Calculated properties

MACE-MPA-0 (machine-learned potential) run on Na2BaNBr in P4/mmm, +3% biaxial strain in the (110) plane finished: volume = 27.6 Å³ per atom
MACE-MPA-0 (machine-learned potential) run on Ba3Ti2PbO9 in Cmmm finished: volume = 14.2 Å³ per atom
GFN1-xTB (tight binding) run on ZrTi6N7 in R-3m, pressure: 20 GPa finished: volume = 8.6 Å³ per atom
PET-OMAD-S (machine-learned potential) run on α-Sn in Fd-3m, +1.6% uniaxial strain along [001] finished: volume = 35.0 Å³ per atom [measured: unstrained Sn (Fd-3m): volume 34.19 Å³/atom (diffraction)]
DFT (r2SCAN) run on WGeO4 in Pnna finished: volume = 13.2 Å³ per atom
MACE-MPA-0+D3(BJ) (machine-learned potential) run on CaB6 in Pm-3m, uniaxial [001] strain of -1.5% finished: volume = 9.7 Å³ per atom [measured: unstrained CaB6 (Pm-3m): volume 10.21 Å³/atom (diffraction)]
PET-OMat-S (machine-learned potential) run on CrMoN2 in P63/mmc finished: volume = 9.1 Å³ per atom
MACE-MPA-0+D3(BJ) (machine-learned potential) run on GaAlP2 in Cm, Cm order with 50% unlike pairs finished: volume = 20.3 Å³ per atom
DFT (PBE) run on ordered Ga0.5Al0.5N in Cm finished: volume = 11.2 Å³ per atom
DFT (r2SCAN) run on In in Im-3m finished: volume = 26.8 Å³ per atom [measured: In (I4/mmm): volume 26.02 Å³/atom (diffraction)]
DFT (r2SCAN) run on NbSi in Cmmm finished: volume = 15.7 Å³ per atom
DFT (PBE) run on V2NbMo2C5 in I4/mmm finished: volume = 10.1 Å³ per atom